Simulation summary

Q: What does DD-r2SCANH give for a neutral tin monovacancy in SrPbSn<sub>2</sub>O<sub>6</sub> (No. 44) (simulation box of 30 atoms) (remark: doubtful)?
A: The computed widest gap near the Fermi level is 1.708 eV.

Q: What does vdW-DF2 give for silver replacing magnesium in Cs<sub>3</sub>MgH<sub>5</sub> (No. 140) (1 out of 4) (remark: doubtful: the moment doesn't fit the electron count, so bands are partly filled on this k-mesh)?
A: The computed widest gap near the Fermi level is 2.826 eV and the computed gap between filled and empty levels is 0.000 eV.

Task: estimate the r²SCAN result for silicon replacing arsenic (next to 1 Al and 3 In) in InAlAsSb (No. 156) (1 out of 8).
Answer: computed widest gap near the Fermi level 0.250 eV and computed gap between filled and empty levels 0.000 eV

Experimentally, MgSiO3 (enstatite, Pbca) has a band gap of 8.8 eV (300 K, normal-incidence specular reflectance).
Task: estimate the HISS result for MgSiO<sub>3</sub> post-perovskite.
Answer: computed widest gap near the Fermi level 8.637 eV and computed gap between filled and empty levels 8.637 eV

In the lab, YBiO3 (defective fluorite-type cubic, Fm-3m) shows a smallest direct gap of 3.6 eV (film, spectroscopic ellipsometry and optical transmission).
Q: What does PBEsol give for Sb substituting for Bi in YBiO3 (R3c) (1 in 6)?
A: The computed widest gap near the Fermi level is 2.720 eV and the computed gap between filled and empty levels is 2.720 eV.

Task: estimate the HSE06+D3(BJ) result for a neutral Se-on-S antisite (next to 3 Ge) in SnGeS2Se2 (P3m1) (24-atom cell).
Answer: computed widest gap near the Fermi level 0.783 eV and computed gap between filled and empty levels 0.783 eV

Experiment gives undoped InGaZnO4 (R-3m) a band gap of 3.5 eV (single crystal).
Q: What does HSE06 give for strontium replacing indium in InGaZnO<sub>4</sub> (No. 160) (1 out of 4)?
A: The computed widest gap near the Fermi level is 2.725 eV, the computed gap between filled and empty levels is 0.000 eV, the net spin moment of the cell is 1 μB and the largest spin moment on one atom is 0.087 μB.

Q: What does PBEsol give for Se substituting for O (site 1 of 3) in BiBO3 (P21/c) (1 in 24)?
A: The computed widest gap near the Fermi level is 2.832 eV and the computed gap between filled and empty levels is 2.832 eV.

Q: What does r²SCAN give for Cd substituting for Cr in MnCrF5 (C2/c) (16.7% Cd) (remark: doubtful)?
A: The computed widest gap near the Fermi level is 1.461 eV.

Experiment gives undoped Hg4BiS2Cl5 (P21) a band gap of 2.52 eV (powder, diffuse reflectance).
Task: estimate the PBE0-1/3 result for cadmium replacing mercury (site 2 of 4) in Hg<sub>4</sub>BiS<sub>2</sub>Cl<sub>5</sub> (No. 4) (1 out of 8).
Answer: computed widest gap near the Fermi level 4.409 eV and computed gap between filled and empty levels 4.409 eV

Task: estimate the PBEsol result for chlorine replacing oxygen (next to 2 Al, 1 Fe and 1 Mg) in MgFeAlO<sub>4</sub> (No. 74) (1 out of 16) (remark: doubtful: the cell isn't fully relaxed).
Answer: computed widest gap near the Fermi level 1.029 eV and computed gap between filled and empty levels 0.000 eV

Task: estimate the HISS result for kesterite Cu<sub>2</sub>ZnGeTe<sub>4</sub> (remark: doubtful).
Answer: computed widest gap near the Fermi level 1.151 eV and computed gap between filled and empty levels 1.151 eV

Q: What does HSE06 give for a neutral tellurium-on-selenium antisite in Pb<sub>2</sub>CdSe<sub>2</sub>Te (No. 71) (simulation box of 30 atoms)?
A: The computed widest gap near the Fermi level is 0.203 eV and the computed gap between filled and empty levels is 0.203 eV.

Q: What does HSE06+D3(BJ) give for tellurium replacing selenium (site 1 of 3) in Sn<sub>2</sub>PtS<sub>3</sub>Se<sub>3</sub> (No. 156) (1 out of 12)?
A: The computed widest gap near the Fermi level is 0.626 eV and the computed gap between filled and empty levels is 0.626 eV.

Task: estimate the HISS result for a neutral hydrogen interstitial in K<sub>3</sub>BiAs<sub>6</sub>Se<sub>12</sub> (No. 147) (simulation box of 44 atoms).
Answer: computed widest gap near the Fermi level 1.017 eV, computed gap between filled and empty levels 0.969 eV, net spin moment of the cell 1 μB and largest spin moment on one atom 0.265 μB

Q: What does HSE06 give for MgIn2Po4 (I-4)?
A: The computed widest gap near the Fermi level is 0.990 eV and the computed gap between filled and empty levels is 0.990 eV.

Q: What does LDA give for TaOCl<sub>2</sub>Br (No. 12)?
A: The computed widest gap near the Fermi level is 2.556 eV and the computed gap between filled and empty levels is 2.556 eV.

Task: estimate the HSE06 result for InCdBr3 (Pnma).
Answer: computed widest gap near the Fermi level 3.051 eV and computed gap between filled and empty levels 3.051 eV

Measurements on Ca3ZnMnO6 (R-3c) find an ordered moment of 2.43 μB (for Mn, neutron powder diffraction).
Task: estimate the DD-r2SCANH result for Ca<sub>3</sub>ZnMnO<sub>6</sub> (No. 167) (remark: not the ground state).
Answer: computed widest gap near the Fermi level 4.744 eV, computed gap between filled and empty levels 4.744 eV and largest spin moment on one atom 2.759 μB

Q: What does PBEsol give for a neutral sulfur monovacancy (site 4 of 7) in Cd<sub>3</sub>Zn<sub>4</sub>S<sub>7</sub> (No. 8) (simulation box of 28 atoms) (remark: doubtful: it relaxed to a cell whose proportions differ from the given one's by over 8%)?
A: The computed widest gap near the Fermi level is 1.833 eV and the computed gap between filled and empty levels is 1.833 eV.

Q: What does HISS give for Ca<sub>3</sub>TeO<sub>6</sub> (No. 14)?
A: The computed widest gap near the Fermi level is 6.827 eV and the computed gap between filled and empty levels is 6.827 eV.

Task: estimate the HSE06 result for Ag<sub>13</sub>Al<sub>2</sub>Ga<sub>11</sub>O<sub>26</sub> (No. 2) (near configuration).
Answer: computed widest gap near the Fermi level 2.161 eV, computed gap between filled and empty levels 2.161 eV and interaction energy of the pair (negative for attraction) -0.015 eV

Task: estimate the HSE06 result for a neutral S vacancy (site 2 of 6) in WMo3S6Te2 (Pm) (24-atom cell).
Answer: computed widest gap near the Fermi level 0.544 eV and computed gap between filled and empty levels 0.544 eV

As measured, undoped NiWO4 (wolframite, P2/c) has a band gap of 2.97 eV.
Q: What does PBEsol give for antimony replacing nickel (site 2 of 2) in NiWO<sub>4</sub> (No. 12) (1 out of 4)?
A: The computed widest gap near the Fermi level is 0.470 eV and the computed gap between filled and empty levels is 0.000 eV.